DFT results

Crystal; Space group; System; experiment; Theory; Remark; Result
Sc2PtCuAl4; Amm2, no. 38; -; -; PET-MAD-S 1.6 (machine-learned potential); -; "Hill-averaged shear modulus GH 62.29 GPa; Young's modulus (Voigt–Reuss–Hill average) 154.9 GPa; Poisson's ratio (Voigt–Reuss–Hill average) 0.244; longitudinal acoustic velocity (polycrystalline average) 5.708 km s⁻¹; transverse sound velocity vt of the polycrystalline aggregate 3.323 km s⁻¹; Debye temperature from elastic constants 428.6 K"
Ba2Eu2InGa3Al4; I4mm, no. 107; -; -; PET-OMat-S (machine-learned potential); -; "Hill-averaged shear modulus GH 20.44 GPa; Young's modulus (Voigt–Reuss–Hill average) 50.38 GPa; elastic stiffness constant C11 74.13 GPa; elastic stiffness constant C12 11.25 GPa; elastic stiffness constant C13 19.60 GPa; elastic stiffness constant C33 40.61 GPa"
Ca2RuGaN; P4/mmm, no. 123; -; -; PET-OMat-S (machine-learned potential); -; "Hill-averaged shear modulus GH 44.31 GPa; Young's modulus (Voigt–Reuss–Hill average) 112.2 GPa; elastic stiffness constant C11 132.8 GPa; elastic stiffness constant C12 12.02 GPa; elastic stiffness constant C13 44.75 GPa; elastic stiffness constant C33 336.7 GPa"
Mg2InPN4; Pmn21, no. 31; -; -; MACE-MPA-0 (machine-learned potential); -; "Hill-averaged shear modulus GH 71.11 GPa; Young's modulus (Voigt–Reuss–Hill average) 181.4 GPa; Poisson's ratio (Voigt–Reuss–Hill average) 0.275; longitudinal acoustic velocity (polycrystalline average) 7.332 km s⁻¹; transverse sound velocity vt of the polycrystalline aggregate 4.082 km s⁻¹; Debye temperature from elastic constants 588.2 K"
BaMg2P2O8; P-3, no. 147; -; -; MACE-MPA-0 (machine-learned potential); -; "Hill-averaged shear modulus GH 24.81 GPa; Young's modulus (Voigt–Reuss–Hill average) 65.80 GPa; elastic stiffness constant C11 105.0 GPa; elastic stiffness constant C12 48.33 GPa; elastic stiffness constant C13 42.76 GPa; elastic stiffness constant C33 92.50 GPa"
B1 calcium telluride; -; -; -; PET-OMAD-S (machine-learned potential); -; "Hill-averaged shear modulus GH 25.65 GPa; Young's modulus (Voigt–Reuss–Hill average) 63.93 GPa; elastic stiffness constant C11 95.42 GPa; elastic stiffness constant C12 15.30 GPa; elastic stiffness constant C44 18.88 GPa; Poisson's ratio (Voigt–Reuss–Hill average) 0.246"
ZrSiO4; I41/amd; -; shear modulus 98.5 GPa (zircon, 293 K, resonant ultrasound spectroscopy), Young's modulus 207 GPa (zircon, ceramic, sintered, 5-15% porosity), C11 426.8 GPa (single crystal, 295 K, adiabatic), C12 69.2 GPa (zircon), C13 149 GPa (zircon), C33 489.3 GPa (zircon, single crystal, 298 K, nonmetamict); r2SCAN; -; "Hill-averaged shear modulus GH 107.3 GPa; Young's modulus (Voigt–Reuss–Hill average) 278.2 GPa; elastic stiffness constant C11 421.5 GPa; elastic stiffness constant C12 66.30 GPa; elastic stiffness constant C13 154.2 GPa; elastic stiffness constant C33 480.3 GPa"
Al3GaAs2Sb2; C2; -; -; MACE-MPA-0 (machine-learned potential); -; "Hill-averaged shear modulus GH 29.03 GPa; Young's modulus (Voigt–Reuss–Hill average) 74.75 GPa; Γ-point frequency of the computational cell's topmost phonon branch 313.2 cm^-1; mixing energy relative to Al2AsSb and Ga2AsSb in the I-42d structure -1.707 meV/atom; Poisson's ratio (Voigt–Reuss–Hill average) 0.287; empirical-model Hv 4.384 GPa"
CdZn4S2Te3; R3m, no. 160; -; -; Stillinger-Weber (force field); -; "Hill-averaged shear modulus GH 31.46 GPa; Young's modulus (Voigt–Reuss–Hill average) 82.74 GPa; elastic stiffness constant C11 130.1 GPa; elastic stiffness constant C12 59.06 GPa; elastic stiffness constant C13 46.30 GPa; elastic stiffness constant C33 111.7 GPa"
Ti3TaNb2W3Al3; Imm2, no. 44; -; -; SevenNet-0 (machine-learned potential); -; "Hill-averaged shear modulus GH 15.62 GPa; Young's modulus (Voigt–Reuss–Hill average) 45.32 GPa; Γ-point frequency of the computational cell's topmost phonon branch 266.6 cm^-1; mixing energy relative to TiNbWAl and TiTaWAl in the F-43m structure -1.880 meV/atom; Poisson's ratio (Voigt–Reuss–Hill average) 0.451; longitudinal acoustic velocity (polycrystalline average) 4.281 km s⁻¹"
CdHgZnSe3; Cc, no. 9; -; -; PBEsol; doubtful: differences from other cells or methods may come from unequal k-meshes, smearings or other settings; "Hill-averaged shear modulus GH 18.29 GPa; Young's modulus (Voigt–Reuss–Hill average) 49.43 GPa; Γ-point frequency of the computational cell's topmost phonon branch 212.0 cm^-1"
YZrSb2; R-3m, no. 166; -; -; PET-OMAD-S (machine-learned potential); -; "Hill-averaged shear modulus GH 37.92 GPa; Young's modulus (Voigt–Reuss–Hill average) 98.73 GPa; elastic stiffness constant C11 130.2 GPa; elastic stiffness constant C12 47.35 GPa; elastic stiffness constant C13 70.18 GPa; elastic stiffness constant C33 111.3 GPa"
VGaO2; R-3m; -; -; MACE-MPA-0 (machine-learned potential); doubtful: it relaxed to a cell whose proportions differ from the given one's by over 8%; "Hill-averaged shear modulus GH 54.91 GPa; Young's modulus (Voigt–Reuss–Hill average) 136.1 GPa; elastic stiffness constant C11 157.7 GPa; elastic stiffness constant C12 71.02 GPa; elastic stiffness constant C13 15.06 GPa; elastic stiffness constant C33 270.2 GPa"
Cs2KNaOAt2; Immm, no. 71; -; -; HSE06; -; "Hill-averaged shear modulus GH 4.26 GPa; Young's modulus (Voigt–Reuss–Hill average) 11.35 GPa; Γ-point frequency of the computational cell's topmost phonon branch 275.3 cm^-1; Poisson's ratio (Voigt–Reuss–Hill average) 0.332; longitudinal acoustic velocity (polycrystalline average) 1.948 km s⁻¹; transverse sound velocity vt of the polycrystalline aggregate 0.976 km s⁻¹"
marcasite-type FeSe2; Pnnm; at 4 GPa; FeSe2 (Pnnm) at ambient pressure: Debye temperature 366 K (calorimetric, near 0 K, from T^3 law); PET-OMAD-S (machine-learned potential); -; "Hill-averaged shear modulus GH 94.29 GPa; Young's modulus (Voigt–Reuss–Hill average) 231.6 GPa; Poisson's ratio (Voigt–Reuss–Hill average) 0.228; longitudinal acoustic velocity (polycrystalline average) 5.904 km s⁻¹; transverse sound velocity vt of the polycrystalline aggregate 3.505 km s⁻¹; Debye temperature from elastic constants 464.3 K"
Rb2TaSCl5; I4mm; -; -; PET-MAD-S 1.6+D3(BJ) (machine-learned potential); -; "Hill-averaged shear modulus GH 8.70 GPa; Young's modulus (Voigt–Reuss–Hill average) 22.50 GPa; elastic stiffness constant C11 34.02 GPa; elastic stiffness constant C12 7.92 GPa; elastic stiffness constant C13 13.36 GPa; elastic stiffness constant C33 26.02 GPa"